Calculated properties

Q: What does r2SCAN meta-GGA give for P substituting for N in HfMoN (space group P3m1) (1 in 9) (remark: doubtful)?
A: The ΔE_sub is 1.1 eV.

Task: estimate the HSE06 hybrid DFT result for Co1 Ru1 Zn6 (space group Pmm2).
Answer: cell volume per atom 13 Å^3/atom

Task: estimate the DFT (PBEsol) result for Mn substituting for Ca in CaWO4 (space group I41/a) (12.5% Mn).
Answer: net spin magnetisation per cell 5 μB and maximum local spin moment 4.422 μB

Q: What does vdW-DF3-opt1 give for a neutral H interstitial in Hf6PtAl2 (space group P-62m) (27-atom cell)?
A: The mean density of states in a window of roughly ±0.4 eV centred on EF is 0.796 states/eV per atom.

Q: What does r²SCAN+rVV10 give for a neutral Au-on-Nb antisite (site 2 of 3) in Nb7Au (space group P4/mmm) (32-atom cell, Au-rich)?
A: The E_f is 0.3 eV.

Task: estimate the r²SCAN+SOC result for Au1 Ni5 Se8 (space group I-4m2).
Answer: mean density of states in a window of roughly ±0.4 eV centred on EF 0.595 states/eV per atom

Task: estimate the r2SCAN meta-GGA result for a tantalum dopant on a titanium site in Au3 Ni2 Ti3 (space group P-62m) (1-in-9 replacement).
Answer: a-axis length 6.769 angstrom, c-axis lattice parameter 3.076 angstrom, average distance from the impurity site to the 12 nearest atoms 2.825 angstrom and change in cell volume per atom 0.489 %

Q: What does DFT (PBEsol) give for Al1 B2 Ba1 Ga1 O7 (space group R3)?
A: The ΔEf is -2.7 eV/atom.

Task: estimate the r2SCAN meta-GGA result for a (0001)-oriented δ-phase Y4Zr3O12 surface (8.8 Å thick film).
Answer: ionization energy 7.0 eV

Task: estimate the DD-r²SCANH result for W substituting for La (site 1 of 2) in cubic La2O3 (space group Ia-3) (1 in 16).
Answer: computed largest eigenvalue gap in the neighborhood of the Fermi level 3.034 eV, computed electronic gap between occupied and empty levels 2.325 eV and net spin magnetisation per cell 3 μB
Measurements on La2O3 (C-form, Ia-3) find an optical gap of 5.6 eV (film, onset of strong absorption, UV absorption edge).

Task: estimate the r2SCAN meta-GGA result for a neutral tellurium vacancy (site 3 of 9) in a sheet of Bi2 Sb2 Sc2 Te9 (30-atom supercell, elemental reference states).
Answer: E_f 2.0 eV

Task: estimate the SevenNet-l3i5 (machine-learned potential) result for hexagonal Y2O3 (space group P-3m1).
Answer: cell volume per atom 14 Å^3/atom
Experiment gives Y2O3 (Ia-3) a volume of 15.07 Å³/atom (298 K, diffraction).

Task: estimate the DFT-LDA result for Rh3Ni2Pt2 (space group Cmcm).
Answer: mean density of states in a window of roughly ±0.4 eV centred on EF 1.683 states/eV per atom and maximum local spin moment 0.000 μB

Q: What does DFT (PBEsol) give for quaternary Heusler MnRhCoSn?
A: The cell volume per atom is 14 Å^3/atom.

Q: What does HSE06 hybrid DFT give for Hf1 N4 Sr1 Zr2 (space group R3m)?
A: The mean density of states in a window of roughly ±0.4 eV centred on EF is 0.199 states/eV per atom.

Q: What does r2SCAN meta-GGA give for the (110) surface of SrH4N2 (space group I41/amd) (5.8 Å film)?
A: The ionization energy is 4.3 eV.